{"compound": "ordered InP0.4As0.6", "space_group": "Cm", "system": "at 6 gigapascals", "method": "r2SCAN0", "theoretical energy gap [eV]": 2.15, "expt.": "InP0.4As0.6 (alloy, F-43m): band gap = 0.79 eV (film, 77 K, photoluminescence)"}
{"compound": "LaRh2NiB", "space_group": "P4/mmm", "method": "DFT (PBEsol)", "theoretical energy gap [eV]": 0.00}
{"compound": "FeCoPt2", "space_group": "P4/mmm", "method": "HSE12s", "theoretical energy gap [eV]": 0.00}
{"compound": "MgY2Ag", "space_group": "P4/mmm", "method": "HSE06 hybrid DFT", "theoretical energy gap [eV]": 0.00}
{"compound": "Mg2CdSe2Te", "space_group": "Cmc21", "method": "DD-RSH-CAM+SOC", "theoretical energy gap [eV]": 3.16}
{"compound": "RbCu2VS4", "space_group": "Ama2", "method": "LC-ωPBE", "theoretical energy gap [eV]": 7.11, "expt.": "band gap = 1.45 eV (optical measurement)"}
{"compound": "Y2MnV3Al4C2", "space_group": "Fmmm", "method": "DFT (PBEsol)", "remark": "not the ground state", "theoretical energy gap [eV]": 0.00}
{"compound": "Sn2TiSe4Te2", "space_group": "C2/m", "system": "at 4.5 GPa", "method": "HSE06+D3(BJ)", "theoretical energy gap [eV]": 0.00}
{"compound": "Sr2IrZnC", "space_group": "P4/mmm", "system": "constrained to the Sr2IrAuC lattice", "method": "r2SCAN meta-GGA", "theoretical energy gap [eV]": 0.00}
{"compound": "Pt3ZnGa2", "space_group": "P4/mmm", "method": "HSE12s", "theoretical energy gap [eV]": 0.00}
{"compound": "VNiSi", "space_group": "C2/m", "system": "constrained to the TaNiSi lattice", "method": "HSE06 hybrid DFT", "theoretical energy gap [eV]": 0.00}
{"compound": "zinc silicon nitride", "space_group": "R-3m", "method": "GLLB-SC", "theoretical energy gap [eV]": 3.98}
{"compound": "PtZn2", "space_group": "P-3m1", "method": "DFT (PBEsol)", "theoretical energy gap [eV]": 0.00}
{"compound": "PdCu", "space_group": "P-6m2", "method": "AM05", "theoretical energy gap [eV]": 0.00, "expt.": "PdCu (Pm-3m): band gap = 0 eV (metallic, no gap)"}
{"compound": "yttrium oxytelluride", "space_group": "I4/mmm", "system": "+1.6% [100] uniaxial strain", "method": "SCAN0", "theoretical energy gap [eV]": 2.47}
{"compound": "LaBiAl2O6", "space_group": "R3", "method": "HSE06 hybrid DFT", "theoretical energy gap [eV]": 4.60}
{"compound": "SnPt3S8", "space_group": "C2/m", "method": "r2SCAN+D3(BJ)-ATM", "theoretical energy gap [eV]": 1.06}
{"compound": "ordered InP0.25As0.25Sb0.5", "space_group": "R3m", "method": "r2SCAN meta-GGA", "theoretical energy gap [eV]": 0.00}
{"compound": "ordered SnS0.375Se0.125Te0.5", "space_group": "R-3m", "system": "constrained to the Pb8S3SeTe4 lattice", "method": "HSE06 hybrid DFT", "theoretical energy gap [eV]": 0.25}
{"compound": "NbW4Mo", "space_group": "Amm2", "method": "HSE12s+SOC", "theoretical energy gap [eV]": 0.00}
{"compound": "ordered In0.5Al2.5N2As", "space_group": "R3", "method": "HSE06 hybrid DFT", "theoretical energy gap [eV]": 1.43}
{"compound": "TiMo5CuAg", "space_group": "Pmm2", "method": "HSE03", "theoretical energy gap [eV]": 0.00}
{"compound": "RbK2ReO4", "space_group": "I-4", "system": "+1.6% equibiaxial strain in (001), other strain components zero", "method": "r2SCAN+rVV10", "theoretical energy gap [eV]": 2.50}
{"compound": "Ca3SiO5", "space_group": "P-43m", "method": "DD-RSH-CAM", "theoretical energy gap [eV]": 6.72}
{"compound": "sulvanite-type copper vanadium telluride", "method": "RS-DDH", "theoretical energy gap [eV]": 1.17}
{"compound": "CsMg2Cd2P3", "space_group": "R-3m", "method": "HSE06 hybrid DFT", "theoretical energy gap [eV]": 1.36}
{"compound": "Y3ScO6", "space_group": "R-3", "system": "-2% [11-20] uniaxial strain", "method": "HISS", "theoretical energy gap [eV]": 6.99}
{"compound": "ZrAu", "space_group": "Cmcm", "method": "r2SCAN+rVV10", "theoretical energy gap [eV]": 0.00}
{"compound": "cobalt(II) selenide", "space_group": "P63/mmc", "method": "HSE06 hybrid DFT", "theoretical energy gap [eV]": 0.00}
{"compound": "KAgGeCl6", "space_group": "F-43m", "method": "DFT (PBEsol)", "theoretical energy gap [eV]": 1.40}
{"compound": "RuCu2", "space_group": "Cmcm", "method": "DFT-LDA", "theoretical energy gap [eV]": 0.00}
{"compound": "Sc4PdNi2Cu", "space_group": "R-3m", "system": "+3% shear deformation between [0001] and [1-100]", "method": "r2SCAN meta-GGA", "theoretical energy gap [eV]": 0.00}